- Al$_4$NP$_3$ [R3m, #160]: MACE-MPA-0+D3(BJ) (machine-learned potential) elastic modulus C$_{44}$ 37.61 GPa, ν$_H$ 0.330, Vickers hardness H$_V$ from an empirical formula 6.170 GPa, v$_L$ (polycrystal) 7.973 km/s, v$_t$ (polycrystal) 4.019 km/s, Debye temperature derived from elastic moduli 515.5 K
- Rh-Pt-Al compound RhPt$_4$Al$_5$ [P4/m, #83], (110)-oriented surface, 9.5 Å film: DFT (PBEsol) DOS within ~0.2 eV of E$_F$ 0.450 states/eV per atom
- Pt$_5$TlAs (platinum thallium arsenide) [P4/mmm, #123], neutral Tl vacancy defect, 28-atom cell: LAK DOS within ~0.4 eV of E$_F$ 0.454 states/eV per atom
- Mg$_3$S$_2$Se(100) [Immm, #71], 9.3 Å film: GW (G0W0@PBEsol) calculated minimum direct band gap 2.810 eV
- Hf$_3$Nb$_4$C$_2$N$_5$ [P1, #1]: hybrid DFT (HSE06) DOS within ~0.4 eV of E$_F$ 0.272 states/eV per atom
- YbPd2 [Fd-3m]: SCAN formation energy -0.95 eV per atom
- indium antimonide [P3m1, #156], Mo on the In site, 1 in 18: DFT (r2SCAN) lattice parameter a 4.626 Å, lattice constant c 7.585 Å, average nearest-neighbor distance at the 4-coordinate dopant site 2.711 Å, ΔV/V (per-atom volumes) -0.246 %
- NiCo$_2$Ge$_2$ (nickel cobalt germanide) [P$\bar{6}$m2, #187], Pd on the Ni site, 1 in 6: DFT (r2SCAN) (remark: not the ground state) DOS within ~0.4 eV of E$_F$ 0.678 states/eV per atom, spin polarization near E$_F$ -44.98 %, net spin magnetic moment per cell 15.59 μB, maximum local spin moment 1.425 μB
- Cu$_2$CdGeS$_2$Te$_2$ [Fmm2, #42], neutral Cd-on-Cu antisite defect, 32-atom cell: hybrid DFT (HSE06) calculated largest eigenvalue gap in the neighborhood of the Fermi level 0.624 eV, calculated ε(lowest unoccupied) − ε(highest occupied) 0.000 eV
- Ir-Ni compound Ir$_3$Ni [P4/mmm, #123], (110)-oriented surface, 3.8 Å film: r²SCAN+rVV10 DOS within ~0.2 eV of E$_F$ 1.754 states/eV per atom
- 2H-WS2 [P63/mmc], sheet, 4 layers: HSE06@PBE E$_{vac}$ − E$_{VBM}$ 5.32 eV [measured: WS2 (R3m): ionisation energy 5.74 eV (film, 1 layer)]
- Pt-Cu compound Pt$_7$Cu$_5$ [C2, #5], Au on the Pt site (site 3 of 5), 1 in 21: HSE03 DOS within ~0.4 eV of E$_F$ 0.606 states/eV per atom
- ordered Cs$_{1.5}$K$_{0.5}$S [P$\bar{4}$m2, #115], neutral Cs-on-K antisite defect, 24-atom cell: DD-r²SCANH calculated largest eigenvalue gap in the neighborhood of the Fermi level 3.984 eV, calculated ε(lowest unoccupied) − ε(highest occupied) 3.984 eV
- ErAg2In(110) surface [Fm-3m], 4.9 Å film: DFT (r2SCAN) specific surface energy 0.98 J/m2
- lanthanum vanadate [P2$_1$/c, #14], Ta on the vanadium site, 1 in 4: SCAN+rVV10 (remark: doubtful: it includes the strain energy of another functional's geometry) ΔE$_{sub}$ -0.54 eV
- SrSbO$_2$Cl(010) [P2$_1$/m, #11], 12.5 Å film: HISS E$_{vac}$ − E$_{VBM}$ 6.29 eV
- VWMoMn [F-43m], neutral V-on-Mn antisite, 32-atom cell, from the pure elements: DFT (PBEsol) (remark: doubtful: the cells may be in different spin or electronic states, so their differences needn't come from the stated change) formation energy E$_f$ -0.18 eV
- PtSbAs [P213], neutral Sb-on-As antisite, 48-atom cell, from the pure elements: PET-OMAD-S+D3(BJ) (machine-learned potential) formation energy E$_f$ 0.20 eV
- A15 Nb3Pt [Pm-3n], W substituting for Pt, 1 in 8: rev-vdW-DF2 DOS within ~0.4 eV of E$_F$ 0.996 states/eV per atom
- HfTaIr6 [Fm-3m]: TM volume per atom 14.9 Å3/atom
- Rh$_2$ZnGe (rhodium zinc germanide) [P4/mmm, #123], (110)-oriented surface, 4.2 Å film: BEEF-vdW (remark: doubtful: it includes the strain energy of another functional's geometry) specific surface energy 1.27 J/m2
- Cd4SiSe6 [Cc], In substituting for Si, 1 in 4: DFT (PBEsol) ΔE$_{sub}$ 1.56 eV
- Mg-Mn-Au compound MgMnAu$_2$, film, in (110) orientation,, about 9 Å thick, with Zn for the outermost Mg: HSE03 (remark: doubtful) DOS within ~0.2 eV of E$_F$ 0.340 states/eV per atom, spin polarization near E$_F$ -14.80 %
- La$_4$P$_4$SeS$_3$ [Pmn2$_1$, #31]: PET-OMAD-S+D3(BJ) (machine-learned potential) G$_H$ 27.84 GPa, Young's modulus (Voigt–Reuss–Hill average) 71.90 GPa, highest Gamma-point phonon wavenumber of the calculated cell 409.7 cm-1, E$_{mix}$ (ref. LaPS and LaPSe, both Pnma) 1.441 meV atom⁻¹, ν$_H$ 0.291, v$_L$ (polycrystal) 4.206 km/s